DFT results

According to r2SCAN, Nb substituting for Ti in Cs2Ag2TiS4 in P42/mcm (1 in 4) has a computed widest gap near the Fermi level of 1.573 eV and a computed gap between filled and empty levels of 0.073 eV. Experimentally, undoped Cs2Ag2TiS4 (P42/mcm) has a band gap of 2.44 eV (optical absorption).

At the DSH level, trigonal Ga₂InSe₂Te in P3m1 shows a computed widest gap near the Fermi level of 1.149 eV and a computed gap between filled and empty levels of 1.149 eV.

According to PBEsol, a neutral oxygen-site vacancy (site 2 of 2) in monoclinic ZnC₄H₄O₄ in C2 (52-atom cell) (remark: doubtful: the cell isn't fully relaxed) has a computed widest gap near the Fermi level of 2.917 eV and a computed gap between filled and empty levels of 2.917 eV.

At the DD-PBE0 level, yttrium incorporated on the scandium sublattice in tetragonal O₂RbSc in I4̄2d (1 in 8) shows a computed widest gap near the Fermi level of 6.351 eV and a computed gap between filled and empty levels of 6.351 eV.

According to r2SCAN, monoclinic As₃Ga₄P in Cm has a computed widest gap near the Fermi level of 1.245 eV and a computed gap between filled and empty levels of 1.245 eV. As measured, As3Ga4P (alloy, F-43m) has a band gap of 1.72 eV (film, photoluminescence).

At the r2SCAN level, Te substituting for As (next to 1 Ga and 3 In) in In2GaAlAs4 in Pm (1 in 16) shows a computed widest gap near the Fermi level of 0.488 eV and a computed gap between filled and empty levels of 0.000 eV.

At the r2SCAN+D3(BJ) level, barium incorporated on the cesium sublattice in tetragonal As₃Cd₂CsMg₂ in P4̄m2 (1 in 4) shows a computed widest gap near the Fermi level of 1.028 eV and a computed gap between filled and empty levels of 0.000 eV.

According to DD-RSH-CAM, Sc substituting for Y in La2Y2Lu2O9 in P-3m1 (1 in 6) has a computed widest gap near the Fermi level of 6.558 eV and a computed gap between filled and empty levels of 6.558 eV.

According to HSEsol, aluminum incorporated on the indium sublattice (site 3 of 8) in trigonal As₅In₈P₃ in P3m1 (1 in 24) has a computed widest gap near the Fermi level of 0.689 eV and a computed gap between filled and empty levels of 0.689 eV.

According to r2SCAN+SOC, a neutral scandium antisite on the gallium site in monoclinic GaN₄ScY₂ in C2/m (32-atom cell) has a computed widest gap near the Fermi level of 0.864 eV and a computed gap between filled and empty levels of 0.864 eV.

According to HISS, cobalt incorporated on the indium sublattice in cubic Ga₂In₆O₈Pt in Fm3̄m (1 in 12) has a computed widest gap near the Fermi level of 0.756 eV, a computed gap between filled and empty levels of 0.756 eV, a net spin moment of the cell of 4 μB and a largest spin moment on one atom of 2.843 μB.

According to HSEsol, selenium incorporated on the sulfur sublattice in a sheet of ISY (1 in 12) has a computed widest gap near the Fermi level of 3.685 eV and a computed gap between filled and empty levels of 3.685 eV.

According to HSE06, orthorhombic Br₄Li₂Mg in Cmmm has a computed widest gap near the Fermi level of 5.830 eV and a computed gap between filled and empty levels of 5.830 eV.

According to r2SCAN+rVV10, trigonal MgO₃Zn₂ in P3̄m1 has a computed widest gap near the Fermi level of 2.270 eV and a computed gap between filled and empty levels of 2.270 eV. In experiments on MgO3Zn2 (alloy, P63mc), the band gap is 3.99 eV (film, optical transmission).

At the LAK level, wolframite-type MgMoO4 in P2/c shows a computed widest gap near the Fermi level of 3.134 eV and a computed gap between filled and empty levels of 3.134 eV. In experiments on MgMoO4 (C2/m), the band gap is 4.97 eV (single crystal, optical absorption edge).

According to HSE06, bismuth incorporated on the tin sublattice in rhombohedral lead metastannate in R3̄ (1 in 8) has a computed widest gap near the Fermi level of 1.615 eV, a computed gap between filled and empty levels of 1.098 eV, a net spin moment of the cell of 1 μB and a largest spin moment on one atom of 0.165 μB. Experiment gives undoped PbSnO3 (Fd-3m) a band gap of 2.8 eV (powder, UV-vis diffuse reflectance).

According to HSE06, a neutral zinc antisite on the cadmium site (next to 4 S) in monoclinic Cd₂S₅SeZn₄ in Cm (36-atom cell) has a computed widest gap near the Fermi level of 2.315 eV and a computed gap between filled and empty levels of 2.315 eV.

According to HSE06, tetragonal indium digermanate in I4₁/amd has a computed widest gap near the Fermi level of 3.062 eV and a computed gap between filled and empty levels of 3.062 eV. Experimentally, In2Ge2O7 (C2/m) has a band gap of 4.43 eV.

According to PBEsol, antimony incorporated on the selenium sublattice in cubic sodium tetraselenophosphate in I4̄3m (1 in 16) has a computed widest gap near the Fermi level of 0.386 eV and a computed gap between filled and empty levels of 0.000 eV.

At the HSE06 level, monoclinic Cd₂HgS₃ in Cm shows a computed widest gap near the Fermi level of 1.606 eV and a computed gap between filled and empty levels of 1.606 eV.

At the HSE06 level, aluminum incorporated on the silicon sublattice (site 5 of 7) in monoclinic Si₇Sn in P2/m (1 in 28) shows a computed widest gap near the Fermi level of 0.593 eV and a computed gap between filled and empty levels of 0.000 eV.

According to LDA, triclinic In₂SSe₃Zn in P1 has a computed widest gap near the Fermi level of 0.915 eV and a computed gap between filled and empty levels of 0.915 eV.

According to HSE06, Ag substituting for Cd in Cu2CdGeS2Te2 in C2 (1 in 4) has a computed widest gap near the Fermi level of 1.087 eV and a computed gap between filled and empty levels of 0.000 eV.

According to r2SCAN, a neutral Ge-on-Ni antisite in NiIn2GeO6 in R3 (40-atom cell) has a computed widest gap near the Fermi level of 1.059 eV and a computed gap between filled and empty levels of 1.059 eV.